DFT results

orthorhombic calcium bromide, +1% uniaxial strain parallel to [010]
functional: GGA-PBEsol
calculated band gap: 4.5 eV

orthorhombic NiTi5BSi2 (No. 38), (001) biaxial strain, ε = +1%
functional: GGA-PBEsol
density of states within about 0.2 eV of the Fermi level: 0.941 states/eV per atom
energy relative to the unstrained cell: 2.378 meV/atom
mean in-plane stress, positive in tension: 2.887 GPa

trigonal GeBi2Sb2Te7 (No. 164), -3% uniaxial strain parallel to [11-20]
functional: HSE06@PBE
remark: doubtful: the step to a band edge, which was taken from another method's bands, may not hold here
calculated smallest direct gap: 0.312 eV

tetragonal CoCdO2 (No. 123)
functional: CHGNet 0.3.0 (machine-learned potential)
remark: not the ground state
shear modulus (Hill average): 37.64 GPa
Young's modulus (Hill average): 104.9 GPa
elastic constant C11: 228.0 GPa
elastic constant C12: 147.3 GPa
elastic constant C13: 134.3 GPa
elastic constant C33: 200.2 GPa

SnSiS2Se2, sheet
functional: GGA-PBE
mean distance to the nearest neighbour: 2.453 Å
height between the outermost atoms: 2.961 Å
lattice constant a: 3.587 Å
lattice constant b: 6.270 Å
mean distance from the Si site to its 6 nearest neighbours: 2.452 Å

orthorhombic ordered Hf0.5Zr0.5Si (No. 26)
functional: GGA-PBE
lattice constant a: 3.797 Å
lattice constant b: 5.285 Å
lattice constant c: 6.957 Å
density: 7.754 g/cm³
mean distance to the nearest neighbour: 2.600 Å
shortest distance from Zr to its first shell of neighbours: 2.727 Å

orthorhombic ordered Ge0.375Si0.625 (No. 38)
functional: WC
remark: doubtful: the gap is so narrow that the bands may be inverted
hole mass (harmonic mean over directions): 0.161 m_e

CoCu3 (Cmmm), +3% biaxial strain in the (001) plane, other dimensions held
functional: MEAM (force field)
energy relative to the unstrained cell: 22.23 meV/atom
mean in-plane stress, positive in tension: 9.315 GPa

rhombohedral ordered Na0.5Li0.5TaO3 (No. 155)
functional: HSE06@PBE
calculated smallest direct gap: 4.833 eV

orthorhombic TaSc3O7 (No. 65)
functional: MACE-MPA-0+D3(BJ) (machine-learned potential)
volume: 12 Å³/atom

trigonal BAlAsSb (No. 156)
functional: PET-OMat-S (machine-learned potential)
volume: 21 Å³/atom

hexagonal AlBNP (No. 187)
functional: rev-vdW-DF2
volume: 16 Å³/atom

trigonal ordered Hg0.5Zn0.5S (No. 156)
functional: Stillinger-Weber (force field)
bulk modulus: 85 GPa

orthorhombic NiLi4F7 (No. 31)
functional: PBE+U
net moment: 0.0 μB/atom

Cu3Au-type LiAu3
functional: PET-OMat-S (machine-learned potential)
volume: 17 Å³/atom
experiment: volume 15.68 Å³/atom (diffraction)

monoclinic ordered ZnGe0.5Si0.5N2 (No. 7), (010) biaxial strain, ε = -1.5%
functional: GGA-PBEsol
hole mass (harmonic mean over directions): 1.051 m_e
energy relative to the unstrained cell: 6.319 meV/atom
mean in-plane stress, positive in tension: -6.199 GPa